First-principles data

Within HSEsol, a two-dimensional (2D) nanosheet of Hf₂ZrS₆ is found to have an electron affinity of 5.0 eV.
Within PBEsol, the (112̄0) ordered Mg₀.₅Zn₀.₅O surface (R3m) (6.5 Å film) is found to have a computed band gap of 2.0 eV. As measured, Mg0.5Zn0.5O (alloy) has a band gap of 4.5 eV (film).
Al₃PAs₂ (I4̄m2) was studied in PBEsol, where its bulk modulus equals 77 GPa.
Within rev-vdW-DF2, ordered PtS₀.₇₅Se₁.₂₅ (P3m1) is found to have a lattice constant a of 3.706 Å and a lattice constant c of 19.86 Å.
Within MACE-MPA-0 (machine-learned potential), SrLa3Si8 (C222) is found to have a volume of 22 Å³ per atom.
Within PBE+D3(BJ), Li₃Mg₂ (C2/m) is found to have a density of states within about 0.2 eV of the Fermi level of 0.441 states/eV per atom.
Within PBEsol, the (110) surface of zinc-blende AlAs (F-43m) (8.0 Å film) is found to have a surface energy of 0.8 J/m².
Within PBEsol, Pt₂Al₉ (P2₁/c) is found to have a computed band gap of 0.0 eV.
Within PBEsol, a neutral La vacancy in CaCu5-type LaNi5 (P6/mmm) (36-atom cell) is found to have a density of states within about 0.4 eV of the Fermi level of 1.216 states/eV per atom, a spin polarisation near the Fermi level of -37.37 % and a largest spin moment on one atom of 0.482 μB.
the (100) ordered AlP₀.₂As₀.₈ surface (I4̄) (17.8 Å film) was studied in HSE06@PBE, where its electron affinity equals 4.2 eV.
Within PBEsol, LiMgF₃ (Cmcm) is found to have a volume of 10 Å³ per atom.
The (100) surface of MnVO4 (Pmn21) (4.3 Å film) was studied in PBE, where its largest spin moment on one atom equals 3.035 μB.
ordered Na₀.₇₅Li₀.₂₅H (Pm3̄m) was studied in PBEsol, where its density equals 1.339 g/cm³, its mean distance to the nearest neighbour equals 2.314 Å, its lattice constant a equals 4.628 Å, its mean distance from Li to its 6 nearest neighbours equals 2.314 Å and its mean distance from Na to its 6 nearest neighbours equals 2.314 Å.
I substituting for S (site 1 of 3) in a sheet of TaSn2S3Se3 (1 in 9) was studied in r2SCAN (remark: doubtful), where its work function equals 5.4 eV.
barium lithium fluoride (Pm3̄m) was studied in PBE, where its static permittivity equals 18. When LiBaF3 (Pm-3m) is measured, the static permittivity is 11.71 (cubic).
Within PBE0@PBE, the (100) t-hafnium dioxide surface (8.9 Å film) is found to have a computed band gap of 5.6 eV. As measured, bulk HfO2 (phase not stated) has a band gap of 6.0 eV.
YInHf2O7 (C2) was studied in SevenNet-0 (machine-learned potential), where its volume equals 16 Å³ per atom.
Within r2SCAN, neutral tin on the zinc site in a sheet of Sn₂ZnO₃ (36-atom cell, from the pure elements) (remark: doubtful: it relaxed to a cell whose proportions differ from the given one's by over 8%) is found to have a defect formation energy of 0.1 eV.
The (100) surface of AgCuAs2S2 (Pmn21) (5.7 Å film) was studied in PBEsol, where its mean distance to the nearest neighbour equals 2.247 Å, its distance between the film's outermost nuclei equals 4.287 Å and its shortest distance between two atoms equals 2.160 Å.
Within PET-OMAD-S (machine-learned potential), antimony incorporated on the mercury sublattice (site 2 of 3) in mercuric sulfide (P6₃mc) (1 in 18) is found to have a substitution energy of 0.7 eV.
Within PBE, neutral germanium on the silicon site (site 1 of 2) in GeSi₂N₄ (P2₁/m) (28-atom cell) is found to have a computed widest gap near the Fermi level of 3.459 eV and a computed gap between filled and empty levels of 3.459 eV.
The (0001) surface of CaMg2Bi2 (P-3m1) (15.2 Å film) was studied in PBE, where its ionization potential equals 3.8 eV.
A two-dimensional (2D) nanosheet of rhombohedral bismuth triselenide (R3̄m) (2 layers) was studied in PBE+D3(BJ), where its computed band gap equals 0.5 eV. As measured, Bi2Se3 (tetradymite-type, 6 quintuple layers, R-3m) has an optical gap of 0.5 eV (few layers, film, 6 layers, optical absorption).
the (110) ordered W₀.₅Mo₀.₅Si₂ surface (P4/mmm) (4.5 Å film) was studied in r2SCAN, where its surface energy equals 2.3 J/m².